Calculated properties

Compound	Space group	Case	Method	Remark	Result	measured
GaIn4Sb2As3	Cm	-	PBEsol+D3(BJ)	-	ΔHf -0.1 eV atom⁻¹	-
BiScSb2Se6	-	Mn replacing Sc in a sheet, site fraction 1/4	PBEsol	doubtful	electron affinity (EA) 5.3 eV	-
AlGa7P8	P3m1	neutral antisite Al on the Ga sublattice (site 6 of 7), calculated in a cell of 48 atoms	HSE06@PBE	-	calculated widest band gap in the vicinity of the Fermi level 2.136 eV; calculated energy of the lowest unoccupied state relative to the highest occupied state 2.136 eV	-
NbWReS6	Cm	-	PBE+D3(BJ)	-	harmonic mean of the directional hole effective masses 0.712 m_0	-
LaNbO4	I41/a	(001) surface, 8.8 Å film	PBE0@PBE	-	calculated minimum direct band gap 6.721 eV	bulk LaNbO4 (monoclinic fergusonite, C2/c): band gap = 4.35 eV (powder, UV-vis diffuse reflectance)
ZrHfO4	Pc	(010) face, d_slab = 15.1 Å	LDA	-	surface energy γ 2.3 J/m2	-
B4NP3	Pmm2	neutral Li interstitial, 32-atom cell	r²SCAN	doubtful	cell spin magnetic moment 0.185 μB; maximum local spin moment 0.008 μB	-
MoW	Imma	(010) face, d_slab = 6.7 Å	PBEsol	-	work function φ 4.8 eV	-
L21 AlCo2Cr	-	(110) face, d_slab = 6.0 Å	PBEsol	doubtful	surface energy γ 2.5 J/m2	-
WSeTe	P-6m2	Bi replacing W (next to 6 Te), 1-in-8 doping, with -0.5% equibiaxial strain parallel to (0001)	rev-vdW-DF2	doubtful	substitutional energy 2.5 eV	-
NbZrN2	P-6m2	-	AM05	-	average DOS within approximately ±0.2 eV of the Fermi level 0.375 states/eV per atom; average electron speed at the Fermi level 4.392 10⁵ m/s	-
rock-salt PbSe	Fm-3m	(001) face, d_slab = 9.2 Å	WC	-	calculated electronic band gap 0.7 eV	bulk PbSe (Fm-3m): band gap = 0.27 eV (powder, diffuse reflectance)
NbN	I41md	(110) surface, 17.5 Å film	r²SCAN	-	electron affinity (EA) 2.5 eV	-
GaAl4Sb5	Cm	Ge substituting for Sb (next to 2 Al and 2 Ga), 1 in 15	LAK	-	calculated widest band gap in the vicinity of the Fermi level 1.448 eV; calculated energy of the lowest unoccupied state relative to the highest occupied state 0.000 eV	Al0.8Ga0.2Sb (alloy, F-43m): band gap = 1.49 eV (300 K, cast ingot, p-type 8.6e17 to 2.8e18 cm-3, optical)
wurtzite ZnS	P63mc	(10-10) surface, 10.0 Å film	PBE+D3	doubtful: it includes the strain energy of another functional's geometry	surface energy γ 0.6 J/m2	-
Sn2AuPt	P-3m1	-	r²SCAN	-	average DOS within approximately ±0.4 eV of the Fermi level 0.390 states/eV per atom	-
B20 PtAl	P213	(001) surface, 7.4 Å film	PBE	-	surface energy γ 1.4 J/m2	-
Sn3Sr	Pm-3m	-	MACE-MPA-0 (machine-learned potential)	-	ΔHf -0.4 eV atom⁻¹	-
alpha-quartz SiO2	P3121	(0001) face, d_slab = 9.1 Å	PBEsol	-	calculated electronic band gap 3.6 eV	bulk SiO2 (quartz, P3121): band gap = 9.0 eV (approximate)
BSbO4	I-4	(100) surface, 7.2 Å film	LDA	doubtful: it includes the strain energy of another functional's geometry	surface energy γ 1.3 J/m2	-
MgLa3	-	film, in (111) orientation,, thickness: approx. 9 Å	PBEsol	-	work function φ 3.1 eV	-
HfLi2F6	P-31m	(11-20) face, d_slab = 5.0 Å	HSE06@PBE	-	VBM depth below vacuum 10.3 eV	-
KNaH2	P4/mmm	(110) surface, 12.8 Å film	optB88-vdW	-	electron affinity (EA) 1.0 eV	-
wurtzite ZnO	-	(10-10) face, d_slab = 8.4 Å	HSE06@PBE	-	calculated electronic band gap 2.7 eV	bulk ZnO (P63mc): band gap = 3.4 eV (298 K)
BaSnS2	P21/c	(010) surface, 18.7 Å film	r²SCAN	-	VBM depth below vacuum 4.0 eV	-
TiPdSi2	P21/m	-	PBEsol	-	unit-cell edge length a 4.873 Å; length of lattice vector b 3.513 Å; unit cell dimension c 6.901 Å; D_calc 5.927 g/cm3; average nearest-neighbour interatomic distance 2.422 Å; β angle of the conventional unit cell 93.47 degrees	-
skutterudite Os4LaAs12	-	neutral interstitial As, calculated in a cell of 34 atoms	PBEsol	-	maximum atomic displacement in the host lattice 1.252 Å	-
hexagonal Y2O2S	P-3m1	(11-20) face, d_slab = 3.8 Å	vdW-DF-cx	doubtful: it includes the strain energy of another functional's geometry	surface energy γ 1.4 J/m2	-
Ge5SSe2Te2	R3m	-	SevenNet-0 (machine-learned potential)	-	atomic volume 26 Å3/atom	-
MoVLi2O4	C2/m	(010) face, d_slab = 4.1 Å	PBEsol	-	average DOS within approximately ±0.2 eV of the Fermi level 0.220 states/eV per atom; DOS spin polarization near EF 22.72 %	-
SnSi3	P1	B replacing Si (site 9 of 9), site fraction 1/18	PBEsol	-	substitutional energy 0.1 eV	-
SnPbSTe	R3m	neutral Te vacancy, 28 atoms per supercell, pure elements as reference	PBEsol	doubtful: it includes the strain energy of another functional's geometry	formation energy 2.5 eV	-